Ni3Ti3Te2O16 in Cm was studied in r²SCAN+U, where its pressure coefficient of the band gap dE_g/dP equals 0.5 meV/GPa, its calculated dE_g/d ln V equals -0.05 eV, its calculated rate of change of the minimum vertical gap with the natural logarithm of volume equals -0.01 eV, its logarithmic volume derivative of the magnetic moment equals 0.79 and its bulk modulus B equals 119 GPa.

PrEuCuS$_3$ in No. 62 was studied in r2SCAN (remark: 4f levels left out; 4f moments left out), where its pressure coefficient of the band gap dE_g/dP equals -2.4 meV/GPa, its calculated dE_g/d ln V equals 0.17 eV, its calculated rate of change of the minimum vertical gap with the natural logarithm of volume equals 0.15 eV, its logarithmic volume derivative of the magnetic moment equals 0.05 and its bulk modulus B equals 71.1 GPa.

Within r²SCAN+rVV10, PdSnTe$_3$ in No. 12 is found to have a pressure coefficient of the band gap dE_g/dP of -178 meV/GPa, a calculated dE_g/d ln V of 3.94 eV, a calculated rate of change of the minimum vertical gap with the natural logarithm of volume of 2.39 eV and a bulk modulus B of 22.1 GPa.

Within r²SCAN+rVV10, C$_{10}$H$_{10}$Cl$_2$N$_2$ in No. 2 is found to have a pressure coefficient of the band gap dE_g/dP of -108 meV/GPa, a calculated dE_g/d ln V of 1.11 eV, a calculated rate of change of the minimum vertical gap with the natural logarithm of volume of 1.06 eV and a bulk modulus B of 10.3 GPa.

zircon lutetium orthovanadate was studied in r2SCAN, where its pressure coefficient of the band gap dE_g/dP equals 7.1 meV/GPa, its calculated dE_g/d ln V equals -1.06 eV, its calculated rate of change of the minimum vertical gap with the natural logarithm of volume equals -1.06 eV and its bulk modulus B equals 149 GPa. As measured, it has a pressure slope of the gap of 18.9 meV/GPa (by optical absorption, on a single crystal) and a bulk modulus of 147 GPa (powder, high-pressure X-ray diffraction in methanol-ethanol).

Within r2SCAN, TiMnCoGe in F-43m is found to have a pressure coefficient of the band gap dE_g/dP of 4.0 meV/GPa, a calculated dE_g/d ln V of -0.88 eV, a calculated rate of change of the minimum vertical gap with the natural logarithm of volume of -0.32 eV and a bulk modulus B of 221 GPa.

Cs$_2$LiBiBr$_6$ in No. 225 was studied in r²SCAN+rVV10, where its pressure coefficient of the band gap dE_g/dP equals -9.2 meV/GPa, its calculated dE_g/d ln V equals 0.20 eV, its calculated rate of change of the minimum vertical gap with the natural logarithm of volume equals -0.89 eV and its bulk modulus B equals 21.8 GPa.

kesterite Ag$_2$ZnGeSe$_4$ was studied in r2SCAN, where its pressure coefficient of the band gap dE_g/dP equals 37.7 meV/GPa, its calculated dE_g/d ln V equals -2.11 eV, its calculated rate of change of the minimum vertical gap with the natural logarithm of volume equals -2.11 eV and its bulk modulus B equals 55.8 GPa.

Within r2SCAN, Ba3SrRu2O9 in P-3m1 is found to have a pressure coefficient of the band gap dE_g/dP of -5.6 meV/GPa, a calculated dE_g/d ln V of 0.58 eV, a calculated rate of change of the minimum vertical gap with the natural logarithm of volume of 0.35 eV, a logarithmic volume derivative of the magnetic moment of 0.58 and a bulk modulus B of 104 GPa.

Y$_3$InS$_6$ in No. 58 was studied in r2SCAN, where its pressure coefficient of the band gap dE_g/dP equals -27.7 meV/GPa, its calculated dE_g/d ln V equals 2.35 eV, its calculated rate of change of the minimum vertical gap with the natural logarithm of volume equals 2.35 eV and its bulk modulus B equals 84.9 GPa.

Within r2SCAN, β-silver bismuth selenide is found to have a pressure coefficient of the band gap dE_g/dP of -13.9 meV/GPa, a calculated dE_g/d ln V of 0.85 eV, a calculated rate of change of the minimum vertical gap with the natural logarithm of volume of 0.45 eV and a bulk modulus B of 60.9 GPa.

Within r2SCAN, AgBi$_6$O$_4$(PO$_4$)$_4$ in No. 2 is found to have a pressure coefficient of the band gap dE_g/dP of -4.6 meV/GPa, a calculated dE_g/d ln V of 0.31 eV, a calculated rate of change of the minimum vertical gap with the natural logarithm of volume of 1.82 eV and a bulk modulus B of 66.6 GPa.

Within r2SCAN, ZnBe$_3$Te$_4$ in No. 215 is found to have a pressure coefficient of the band gap dE_g/dP of -23.4 meV/GPa, a calculated dE_g/d ln V of 1.32 eV, a calculated rate of change of the minimum vertical gap with the natural logarithm of volume of 1.32 eV and a bulk modulus B of 56.7 GPa.

Within r²SCAN+rVV10, BiO(NO$_3$) (bismuthyl nitrate) in No. 54 is found to have a pressure coefficient of the band gap dE_g/dP of 5.8 meV/GPa, a calculated dE_g/d ln V of -0.36 eV, a calculated rate of change of the minimum vertical gap with the natural logarithm of volume of -0.53 eV and a bulk modulus B of 61.4 GPa.

Na3As-type sodium antimonide was studied in r²SCAN+rVV10, where its pressure coefficient of the band gap dE_g/dP equals 127 meV/GPa, its calculated dE_g/d ln V equals -2.76 eV, its calculated rate of change of the minimum vertical gap with the natural logarithm of volume equals -2.76 eV and its bulk modulus B equals 21.8 GPa.

Ba$_2$ZrS$_4$ in No. 139 was studied in r²SCAN+rVV10, where its pressure coefficient of the band gap dE_g/dP equals -21.4 meV/GPa, its calculated dE_g/d ln V equals 1.34 eV, its calculated rate of change of the minimum vertical gap with the natural logarithm of volume equals 2.43 eV and its bulk modulus B equals 62.5 GPa.

Within r²SCAN+rVV10, SrSnTe$_2$ in No. 166 is found to have a pressure coefficient of the band gap dE_g/dP of -17.5 meV/GPa, a calculated dE_g/d ln V of 0.71 eV, a calculated rate of change of the minimum vertical gap with the natural logarithm of volume of 0.71 eV and a bulk modulus B of 40.4 GPa.

C$_9$H$_4$OF$_4$ in No. 1 was studied in r²SCAN+rVV10, where its pressure coefficient of the band gap dE_g/dP equals -70.0 meV/GPa, its calculated dE_g/d ln V equals 0.92 eV, its calculated rate of change of the minimum vertical gap with the natural logarithm of volume equals 0.92 eV and its bulk modulus B equals 13.1 GPa.

Within r2SCAN, Dy$_3$NSe$_3$ in No. 62 (remark: 4f levels left out) is found to have a pressure coefficient of the band gap dE_g/dP of -59.5 meV/GPa, a calculated dE_g/d ln V of 3.85 eV, a calculated rate of change of the minimum vertical gap with the natural logarithm of volume of 3.85 eV and a bulk modulus B of 64.7 GPa.

K₂NaRhF₆ in Fm3̄m was studied in r2SCAN, where its pressure coefficient of the band gap dE_g/dP equals 27.5 meV/GPa, its calculated dE_g/d ln V equals -1.43 eV, its calculated rate of change of the minimum vertical gap with the natural logarithm of volume equals -1.43 eV and its bulk modulus B equals 52.0 GPa.

Within r²SCAN+rVV10, C$_{12}$H$_{24}$INaO$_6$ in No. 148 is found to have a pressure coefficient of the band gap dE_g/dP of 161 meV/GPa, a calculated dE_g/d ln V of -2.56 eV, a calculated rate of change of the minimum vertical gap with the natural logarithm of volume of -2.60 eV and a bulk modulus B of 15.9 GPa.

Ca$_2$IrH$_5$ in No. 107 was studied in r2SCAN, where its pressure coefficient of the band gap dE_g/dP equals 0.2 meV/GPa, its calculated dE_g/d ln V equals -0.01 eV, its calculated rate of change of the minimum vertical gap with the natural logarithm of volume equals -0.01 eV and its bulk modulus B equals 55.8 GPa.

La$_2$OSe$_2$ in No. 72 was studied in r2SCAN, where its pressure coefficient of the band gap dE_g/dP equals -29.8 meV/GPa, its calculated dE_g/d ln V equals 2.13 eV, its calculated rate of change of the minimum vertical gap with the natural logarithm of volume equals 2.09 eV and its bulk modulus B equals 71.5 GPa.

Ba$_4$CaTi$_5$O$_{15}$ in No. 123 was studied in r2SCAN, where its pressure coefficient of the band gap dE_g/dP equals 9.6 meV/GPa, its calculated dE_g/d ln V equals -1.75 eV and its bulk modulus B equals 183 GPa.